Calculated properties

Within LDA, rock-salt GaN (Fm-3m, #225) (remark: doubtful: the pseudopotential, basis or grid may have caused an error; without LO-TO splitting) is found to have a maximum zone-center phonon frequency (no LO-TO splitting) of 316 1/cm. Experimentally, GaN (F-43m) has a highest zone-centre phonon of 552 cm⁻¹.